DFT (LDA) run on ordered Ta₀.₅Nb₀.₅W (space group Pmmm, orthorhombic), -1.5% biaxial strain in the (001) plane finished: mean density of states in a window of roughly ±0.2 eV centred on EF = 0.648 states/eV per atom, mean carrier speed at the Fermi energy = 7.229 10⁵ m/s
DFT (r2SCAN) run on AgSbSe (space group Pnma, orthorhombic), +1.6% uniaxial strain along [001] finished: theoretical lowest direct bandgap = 0.152 eV
DFT (r2SCAN) run on BeZn₃TeS₃ (space group Amm2, orthorhombic) finished: strong-absorption edge at α = 10 × 10⁴ cm⁻¹ = 3.807 eV, R at 589 nm = 20.21 %, refractive index at 589 nm = 2.634, extinction coefficient at 589 nm = 0.013, refractive index at 193 nm = 2.567, extinction coefficient at 193 nm = 2.449
DFT (PBEsol) run on stannite copper manganese tin sulfide, +0.5% uniaxial strain along [001] finished: average volume per atom = 19.6 A^3/atom
SevenNet-l3i5 (machine-learned potential) run on Ba₂SrY₃Ag₃Sn₃ (space group Imm2, orthorhombic), -2% biaxial strain in the (100) plane finished: E_strain = 3.462 meV atom⁻¹, average in-plane normal stress (+ tensile, − compressive) = -1.089 GPa
MGGAC run on rhombohedral BiAlO₃ (space group R3c, rhombohedral), -1.2% uniaxial strain along [11-20] finished: theoretical energy gap = 3.54 eV
DFT (PBEsol) run on Mg₈Cu₅AuGe₂ (space group C2/m, monoclinic), at 2 GPa finished: mean density of states in a window of roughly ±0.4 eV centred on EF = 0.280 states/eV per atom
PBEsol+D3 run on CdZn₃S₂Se₂ (space group Cmm2, orthorhombic) (remark: doubtful: it includes the strain energy of another functional's geometry) finished: formation enthalpy = -0.71 eV atom⁻¹
rMS-RPBEl run on plutonium disilicide (space group P6/mmm, hexagonal) (remark: not the ground state) finished: magnetic moment per atom = 1.83 Bohr magnetons per atom
DFT (r2SCAN) run on K₄CdAsP (space group R3m, rhombohedral) finished: theoretical lowest direct bandgap = 1.148 eV
rMS-RPBEl run on Ta₃TiMn₈In₄ (space group Pm3̄m, cubic) (remark: doubtful) finished: magnetic moment per atom = 1.13 Bohr magnetons per atom
hybrid DFT (HSE06) run on InGaPSb (space group Pmmm, orthorhombic) finished: mean density of states in a window of roughly ±0.2 eV centred on EF = 0.386 states/eV per atom, mean carrier speed at the Fermi energy = 10.13 10⁵ m/s
DFT (r2SCAN) run on Pt₂AgNiSi₄ (space group Pm, monoclinic), -1.5% biaxial strain in the (001) plane finished: d_max from Ni to its first coordination shell = 2.874 Å, strain component in the direction normal to (001) = 1.743 %
optB88-vdW run on yttrium monocarbide (space group F4̄3m, cubic) finished: mean density of states in a window of roughly ±0.2 eV centred on EF = 1.051 states/eV per atom, mean carrier speed at the Fermi energy = 3.466 10⁵ m/s, ΔE (vs. Cmcm phase) = 361.7 meV atom⁻¹
r²SCANh run on Cu3AgCd2Si2S8 (space group C2) finished: theoretical lowest direct bandgap = 2.038 eV
rVV10 run on C₁₀H₁₂Cl₂AgN₄O₂ (space group P1̄, triclinic), at 6 GPa (remark: doubtful: the average over energy may be far from the value at the Fermi level itself, and can even change the other way) finished: mean density of states in a window of roughly ±0.4 eV centred on EF = 0.087 states/eV per atom
LAK run on Ga4Sb3N (space group Pm-3m) (remark: doubtful) finished: mean density of states in a window of roughly ±0.2 eV centred on EF = 0.596 states/eV per atom
DFT (PBEsol) run on Cd₄HgTe₂Se₃ (space group Cm, monoclinic), +1.5% biaxial strain in the (100) plane finished: average volume per atom = 31.2 A^3/atom
optB88-vdW run on CuIr₇ (space group Fm3̄m, cubic), -2% biaxial strain in the (001) plane (remark: doubtful: the average over energy may be far from the value at the Fermi level itself, and can even change the other way) finished: mean density of states in a window of roughly ±0.2 eV centred on EF = 1.276 states/eV per atom
WC run on HfCo₂Sn (space group Pm3̄m, cubic) (remark: doubtful: it includes the strain energy of another functional's geometry) finished: configurational energy (Fm3̄m ordering taken as zero) = 141.8 meV atom⁻¹
DFT (r2SCAN) run on CaIrSiSn (space group Cmc2₁, orthorhombic), at 2 GPa finished: average volume per atom = 20.4 A^3/atom
WC run on KAuSe₂O₈ (space group P1̄, triclinic) finished: theoretical energy gap = 2.18 eV
DFT (r2SCAN) run on YbH4As2 (space group I41/amd) finished: average volume per atom = 17.4 A^3/atom
HSEsol run on CaCoNiGe2 (space group I-4m2), -2% biaxial strain in the (001) plane finished: mean density of states in a window of roughly ±0.2 eV centred on EF = 0.353 states/eV per atom, spin polarization P close to the Fermi level = 16.46 %, largest atomic spin magnetic moment = 1.495 Bohr magnetons
PET-OMAD-S (machine-learned potential) run on PbCd₂Se₂Te (space group P3m1, trigonal) (remark: without LO-TO splitting) finished: ω_max(Γ) = 145 1/cm
DFT (r2SCAN) run on NaLiBeGeSe₄ (space group I4̄, tetragonal), +0.5% uniaxial strain along [001] finished: hole effective mass (harmonic mean over directions) = 0.644 mₑ
MACE-MPA-0 (machine-learned potential) run on Co₂Ni (space group P3̄m1, trigonal) finished: VRH shear modulus G = 105.4 GPa, E_VRH = 269.6 GPa, elastic stiffness constant C11 = 368.7 GPa, elastic stiffness constant C12 = 135.2 GPa, elastic stiffness constant C13 = 111.6 GPa, elastic stiffness constant C33 = 377.9 GPa
DFT (r2SCAN) run on body-centered cubic silver orthophosphate, +1.5% biaxial strain in the (001) plane finished: average volume per atom = 13.8 A^3/atom; vs experiment: unstrained Ag3PO4 (P-43n): volume = 13.68 Å³/atom (diffraction)
DFT (PBEsol) run on Na₂PdNiO₄ (space group P2/m, monoclinic), spins 120° spiral finished: mean nearest-neighbor separation = 2.115 Å
MACE-MPA-0 (machine-learned potential) run on Ti₂V₂C₃ (space group R3m, rhombohedral) (remark: without LO-TO splitting) finished: ω_max(Γ) = 650 1/cm
DFT (PBEsol) run on CoPtPd₂Si₅ (space group P3m1, trigonal), +3% uniaxial strain along [0001], other dimensions held finished: theoretical energy gap = 0.00 eV
DFT (r2SCAN) run on Al₂Mo₂AgCu₃ (space group P4mm, tetragonal) finished: average volume per atom = 14.0 A^3/atom